First-principles data

Na2Ti2Sb2O (space group I4/mmm)
functional: revPBE+D3
spin moment of Ti: 0.28 μB

α-V2O5 (space group Pmmn), on the r2SCAN+rVV10 structure
functional: DD-r2SCANH
computed band gap: 3.7 eV
experimental value: band gap 2.1 eV

lithium palladium boride Li2Pd3B (space group P4_332)
functional: MS2
formation energy: -0.4 eV/atom

CrB-type NbB
functional: r2SCAN+rVV10
cohesive energy: 7.40 eV per atom

B4C (space group Cm)
functional: revTPSS
isotropic shear modulus: 197 GPa
isotropic Young's modulus: 466 GPa
isotropic Poisson's ratio: 0.179
experimental value: B4C (R-3m): shear modulus 188 GPa (ceramic, hot pressed), Poisson's ratio 0.17 (298 K); B4C (rhombohedral, R-3m): Young's modulus 450 GPa (293 K)

K3SmAs2S8 (space group C2/c), on the r2SCAN+rVV10 structure
functional: r2SCAN0
remark: 4f levels left out
computed band gap: 3.7 eV
experimental value: band gap 2.2 eV (UV/vis/NIR spectroscopy)

chalcopyrite CdSiP2
functional: OFR2
lattice constant a: 5.666 Å
lattice constant c: 10.479 Å
experimental value: a = 5.68, c = 10.44 Å

Na2ZnGe2Se6 (space group I4/mcm)
functional: r2SCAN-L
formation energy: -0.7 eV/atom